We ran DFT (PBE) on CdZnTe2 (P3m1) (-0.5% biaxial strain in the (0001) plane) (remark: without LO-TO splitting) and found that its ω_max(Γ) is 165 cm-1.
When ordered Cd0.5Zn0.5S (P3m1) (-1% isotropic strain within the (0001) plane) is calculated with WC, the average volume per atom is 21.5 Å^3/atom.
When BBrN2Sr2 (R-3m) (under biaxial strain of -3% in the (0001) plane, other dimensions fixed) is calculated with DFT (PBEsol), the electron effective mass m* is 0.36 mₑ.
We ran DFT-LDA on Cd2HgS2Se (P3m1) (remark: doubtful: it includes the strain energy of another functional's geometry) and found that its enthalpy of formation is -0.47 eV per atom.
When O2PbSn (P4mm) (under biaxial strain of +3.6% in the (001) plane, other dimensions fixed) is calculated with DFT-LDA, the lowest Γ-point phonon frequency excluding acoustic modes (imaginary reported as negative) is 95.62 cm-1.
We ran PET-OMat-S (machine-learned potential) on FeV (Cmmm) and found that its enthalpy of formation is -0.10 eV per atom.
When GeO4Ti (P-42_1m) (lattice fixed to that of HfGeO4) is calculated with PBE+U, the electron effective mass m* is 2.45 mₑ.
We ran DFT (PBE) on Zr3Si3N8 (P-6) and found that its crystal density is 4.022 g/cm³, its ⟨dNN⟩ is 1.843 angstrom, its lattice constant a is 8.405 angstrom, its c-axis length is 3.171 angstrom and its avg. NN distance at the Zr site (4 neighbors) is 2.048 angstrom.
We ran DFT (PBEsol) on cubic BaO3Zr (Pm-3m) (+2% uniaxial deformation along [111]) and found that its energy difference ΔE with respect to the unstrained lattice is 3.931 meV/atom and its uniaxial stress (tension positive) is 4.292 GPa.
When ordered Ta0.5Nb0.5As0.375P0.625 (Pm) (uniaxial ε_[100] = +1.6%, ε⊥ = 0) is calculated with DFT (PBE), the near-Fermi-level density of states (DOS, window half-width ≈ 0.4 eV) is 0.245 states/eV per atom, the energy difference ΔE with respect to the unstrained lattice is 3.944 meV/atom and the uniaxial stress (tension positive) is 4.933 GPa.
When MoO6Re (P6/mmm) is calculated with DFT (PBEsol) (remark: doubtful), the enthalpy of formation is -1.79 eV per atom.
We ran rev-vdW-DF2 on T-phase BiFeO3 (-0.8% isotropic strain within the (001) plane) and found that its magnetization M is 0.00 μB/atom. In experiments on BiFeO3 (perovskite), the saturation moment per atom is 0.01 μB (in a saturating field, 5 K, weak ferromagnetism of canted antiferromagnet, epitaxial film, SQUID magnetometry).
We ran DFT (r2SCAN) on ordered Sb2Se0.5Te2.5 (P1) (remark: doubtful: the gap is so narrow that the bands may be inverted) and found that its electron effective mass m* is 0.20 mₑ.
When HgMn2Te3 (I-4m2) (ferromagnetic (100) sheets with alternating magnetization) is calculated with HSEsol, the magnetization M is 0.00 μB/atom.
When fcc Sn is calculated with DFT-LDA, the average volume per atom is 26.3 Å^3/atom. Experiment gives Sn (I41/amd) a volume of 27.06 Å³/atom (298 K, diffraction).
We ran PET-OMat-S (machine-learned potential) on Sc3V3Tl2C2 (P-4m2) (+1% biaxial strain in the (110) plane, other dimensions held) and found that its energy difference ΔE with respect to the unstrained lattice is 2.701 meV/atom and its average of the two in-plane principal stresses (tension taken as positive) is 2.602 GPa.
We ran SevenNet-0 (machine-learned potential) on GeSi5 (I-4m2) (-0.75% isotropic strain within the (001) plane) and found that its lowest Γ-point phonon frequency excluding acoustic modes (imaginary reported as negative) is 129.9 cm-1.
We ran DFT (PBE) on rock-salt MgSe (Fm-3m) and found that its electron effective mass m* is 0.29 mₑ.
When rock-salt BaO (Fm-3m) is calculated with revPBE+D3(BJ), the electron effective mass m* is 0.51 mₑ. Experiment gives BaO (phase not stated) an electron mass of 0.59 m_e (600 K, Hall mobility).
We ran DFT (PBE) on ordered Sn0.5Ge0.5Si2N4 (Pm) and found that its theoretical bandgap energy is 2.66 eV.
When GeSb (F-43m) is calculated with DFT (PBE), the average volume per atom is 33.5 Å^3/atom.
When Ge3KO9V (P-6c2) is calculated with PBE+U, the average volume per atom is 15.1 Å^3/atom.
We ran DFT (PBE) on AsINi2 (R3m) and found that its near-Fermi-level density of states (DOS, window half-width ≈ 0.2 eV) is 0.937 states/eV per atom and its average electron speed at the Fermi level is 3.932 10⁵ m/s.
We ran DFT (PBE) on ordered Sn0.1Si0.9 (R3m) and found that its enthalpy of formation is 0.07 eV per atom.
We ran PW91 on NbMnCoAl (F-43m) (-0.5% biaxial strain in the (001) plane) and found that its average volume per atom is 13.0 Å^3/atom.
When ordered Si2.5Ge0.5C2 (R3m) is calculated with MACE-MPA-0 (machine-learned potential) (remark: doubtful: it includes the strain energy of another functional's geometry), the enthalpy of formation is -0.05 eV per atom.
We ran MACE-MPA-0 (machine-learned potential) on GeSb2Te4 (R-3m) (-1% biaxial strain in the (0001) plane) and found that its average volume per atom is 30.2 Å^3/atom.
When ordered Ga0.6Al0.4N (Imm2) is calculated with DFT (PBEsol), the lattice constant a is 3.148 angstrom, the lattice parameter b is 15.74 angstrom, the c-axis length is 4.440 angstrom, the crystal density is 5.028 g/cm³ and the ⟨dNN⟩ is 1.908 angstrom.
We ran PBE+D3(BJ) on Ge5SiN8 (R-3m) (+3% biaxial strain in the (0001) plane) and found that its theoretical bandgap energy is 1.33 eV.
When CuAlZr2O6 (Pmm2) (at 5 GPa) is calculated with DFT (PBEsol), the lattice constant a is 3.318 angstrom, the lattice parameter b is 9.065 angstrom, the c-axis length is 3.969 angstrom, the crystal density is 5.133 g/cm³, the ⟨dNN⟩ is 1.923 angstrom and the avg. NN distance at the Cu site (8 neighbors) is 2.477 angstrom.
We ran DFT-LDA on ZnSe (Fm-3m) and found that its bulk modulus B is 93 GPa. Measurements on ZnSe (F-43m) find a bulk modulus of 61.8 GPa.
We ran DFT (r2SCAN) on KBiHf2O6 (C2/m) and found that its electron effective mass m* is 1.42 mₑ.